HfNb4Zr (No. 216) by PBE -> volume 20.2 Å³ per atom
GaGe2SbTe5 (No. 156), under biaxial strain of +1% in the (0001) plane by rev-vdW-DF2 -> volume 28.5 Å³ per atom
cubic niobium carbide by PBE -> volume 11.3 Å³ per atom [measured: volume 11.16 Å³/atom (diffraction)]
CdZnW2O8 (P2) by PBEsol -> volume 11.8 Å³ per atom
B2 MgSc (Pm-3m), -1.6% uniaxial strain along [110] by r2SCAN -> volume 23.1 Å³ per atom
W2SSe2Te (P3m1), P3m1 order with 0% unlike pairs by rev-vdW-DF2 -> volume 21.0 Å³ per atom
MgAl7 (R-3m) by PET-MAD-S 1.6 (machine-learned potential) -> volume 16.6 Å³ per atom
Cd2GaNi3 (No. 123) by MACE-MPA-0 (machine-learned potential) -> volume 14.4 Å³ per atom
columbite titanium dioxide by PET-OMAD-S (machine-learned potential) -> volume 10.1 Å³ per atom [measured: TiO2 (P42/mnm): volume 10.38 Å³/atom (diffraction)]
AlGa5N6 (No. 8), under biaxial strain of -3.6% in the (001) plane by PBEsol -> volume 10.7 Å³ per atom
GeSi2O6 (C222) by PBE -> volume 15.1 Å³ per atom
kesterite-type CZTSe by PET-OMat-S (machine-learned potential) -> volume 23.9 Å³ per atom [measured: Cu2ZnSnSe4 (I-42m): volume 22.93 Å³/atom (diffraction)]